| Crystal | Space group | System | Method | Remark | Result | measured |
|---|---|---|---|---|---|---|
| AuZr8 (100) surface | I4/mmm | 14.3 Å thick | HISS | doubtful: it includes the strain energy of another functional's geometry | surface energy 1.88 J/m^2 | - |
| Ba2CuSi2O7 | P-421m | - | r2SCAN+D3(BJ) | - | maximum atom-resolved spin moment 0.700 μ_B | - |
| wolframite-type WNiO4 | - | As on the W site (As_W), 12.5% As doping | HSE06 | not the ground state | calculated largest gap near E_F 2.639 eV; calculated occupied-unoccupied gap 0.377 eV; M_tot per cell 15 μ_B; maximum atom-resolved spin moment 1.739 μ_B | WNiO4 (P2/c): optical gap = 3.0 eV (from a Tauc plot that assumes an indirect gap, at room temperature, by optical absorption, on a platelet of compacted powder) |
| AgCu4Zn8 | C2/m | neutral Zn vacancy (site 3 of 4), 26-atom cell | r2SCAN+D4 | - | mean density of states in a window of roughly ±0.4 eV centred on E_F 0.260 states/eV per atom | - |
| Ga2ZnLa2 | C2/m | - | LDA | - | mean density of states in a window of roughly ±0.2 eV centred on E_F 0.731 states/eV per atom | - |
| Mn2FeB2 | P4/mbm | - | TM | - | mean density of states in a window of roughly ±0.4 eV centred on E_F 0.672 states/eV per atom; spin polarization ratio near the Fermi energy 24.78 %; maximum atom-resolved spin moment 1.839 μ_B | - |
| In3Ni2 | P-3m1 | Li on the Ni site (Li_Ni), site fraction 1/12 | PBEsol | - | mean density of states in a window of roughly ±0.4 eV centred on E_F 0.342 states/eV per atom | - |
| Ba3NaSbO6 | R-3c | neutral vacant Sb site (Va_Sb), 44-atom host supercell, chemical potentials taken from the elemental phases | HSE06 | doubtful: it includes the strain energy of another functional's geometry | formation energy 12.03 eV | - |
| Ga2Zn2YSr | C2/m | - | HSE12s | - | mean density of states in a window of roughly ±0.4 eV centred on E_F 0.327 states/eV per atom | - |
| PbSnSTe | P21/m | (010) surface, 6.5 Å film | LAK | - | E_vac − E_CBM 3.89 eV | - |
| Ga6Mn | Cmcm | - | HSE06 | - | mean density of states in a window of roughly ±0.4 eV centred on E_F 0.208 states/eV per atom | - |
| TiZr2HfN2 | Amm2 | - | r2SCAN | - | cell parameter a 3.222 Å; b-axis length 7.676 Å; cell parameter along the c axis 7.266 Å | - |
| Mn3CrMg2S8 | R-3m | As on the S site (As_S) (next to 1 Mg and 3 Mn), site fraction 1/16 | HSE06 | doubtful: it includes the strain energy of another functional's geometry | substitution energy E_sub 1.32 eV | - |
| Hf3PtS8 | P2/m | - | r2SCAN | - | hole effective mass m_h* harmonically averaged over directions 0.686 m_e | - |
| Ga4ZnSr2Ge3 | P-4m2 | neutral Ge-on-Ga antisite defect (Ge_Ga) (site 1 of 3), 40-atom host supercell | HSE06 | - | mean density of states in a window of roughly ±0.4 eV centred on E_F 0.232 states/eV per atom | - |
| NiPt4Co4 | I4/mmm | Ag on the Pt site (Ag_Pt), site fraction 1/12 | PBEsol | - | mean density of states in a window of roughly ±0.4 eV centred on E_F 1.064 states/eV per atom; spin polarization ratio near the Fermi energy -46.53 %; M_tot per cell 26.57 μ_B; maximum atom-resolved spin moment 1.866 μ_B | - |